Calculated properties

At the r²SCAN level, cubic Ba$_{2}$AlWO$_{6}$ (#225) shows a largest atomic moment of 0.45 μB, a magnetisation of 0.09 T, a size of the spin polarisation at Fermi level of 100 % and a lead of parallel spins over the best other order of 10 meV per magnetic atom.
At the r²SCAN level, hexagonal Ca$_{3}$La$_{3}$CoBi$_{2}$ (#189) shows a largest atomic moment of 1.56 μB, a magnetisation of 0.04 T, a size of the spin polarisation at Fermi level of 33 % and a lead of parallel spins over the best other order of 1 meV per magnetic atom.
At the r²SCAN level, NdMn6Ge6 (P6/mmm) (remark: 4f moments left out; the magnetic order is undecided) shows a largest atomic moment of 2.51 μB, a magnetisation of 0.00 T, a size of the spin polarisation at Fermi level of 0.0 % and a lead of parallel spins over the best other order of -14 meV per magnetic atom.
According to r²SCAN, tetragonal GdCoP (#109) has a largest atomic moment of 7.08 μB, a magnetisation of 1.41 T, a size of the spin polarisation at Fermi level of 49 % and a lead of parallel spins over the best other order of -27 meV per magnetic atom.
At the r2SCAN+U level, monoclinic Sr$_{2}$CuUO$_{6}$ (#10) shows a largest atomic moment of 0.46 μB and a magnetisation of 0.00 T.
At the GGA-PBE level, orthorhombic Sr$_{2}$CuFeO$_{4}$ (#69) shows a largest atomic moment of 2.31 μB, a magnetisation of 0.00 T and a lead of parallel spins over the best other order of -5 meV per magnetic atom.
According to r2SCAN+U, monoclinic CoMnVO$_{5}$ (#15) (remark: the magnetic order is undecided) has a largest atomic moment of 3.41 μB, a magnetisation of 0.85 T and a lead of parallel spins over the best other order of 0.5 meV per magnetic atom.
At the r²SCAN level, AlV2S4 (I41md) shows a largest atomic moment of 1.97 μB, a magnetisation of 0.00 T and a lead of parallel spins over the best other order of -47 meV per magnetic atom.
According to r²SCAN, double perovskite LiBa$_{2}$OsO$_{6}$ has a largest atomic moment of 0.45 μB, a magnetisation of 0.09 T, a size of the spin polarisation at Fermi level of 96 % and a lead of parallel spins over the best other order of 8 meV per magnetic atom.
According to r2SCAN+U, orthorhombic CsCoO$_{2}$ (#33) has a largest atomic moment of 2.68 μB, a magnetisation of 0.00 T and a lead of parallel spins over the best other order of -277 meV per magnetic atom. As measured, CsCoO2 (Cmce) has an ordered moment of 2.628 μB (for Co, 300 K, neutron powder diffraction).
According to r2SCAN+U, MnV2O5 (Cc) (remark: the magnetic order is undecided) has a largest atomic moment of 3.92 μB, a magnetisation of 0.97 T and a lead of parallel spins over the best other order of 1 meV per magnetic atom.
According to GGA-PBEsol, orthorhombic PbTcO$_{3}$ (#74) has a largest atomic moment of 1.18 μB, a magnetisation of 0.00 T and a lead of parallel spins over the best other order of -174 meV per magnetic atom.
According to r²SCAN, Sc2IrO6 (P-31m) has a largest atomic moment of 0.96 μB and a magnetisation of 0.00 T.
At the r²SCAN level, orthorhombic ReCoNi$_{2}$ (#59) shows a largest atomic moment of 1.34 μB, a magnetisation of 0.00 T, a size of the spin polarisation at Fermi level of 0.0 % and a lead of parallel spins over the best other order of -73 meV per magnetic atom.
According to r2SCAN+U, FeVO3(OH) (Cc) has a largest atomic moment of 3.90 μB, a magnetisation of 0.00 T and a lead of parallel spins over the best other order of -72 meV per magnetic atom.
At the r2SCAN+rVV10 level, trigonal ordered TaTe$_{0.5}$Se$_{1.5}$ (#156) (remark: the magnetic order is undecided) shows a largest atomic moment of 0.40 μB, a magnetisation of 0.13 T, a size of the spin polarisation at Fermi level of 25 % and a lead of parallel spins over the best other order of 1 meV per magnetic atom.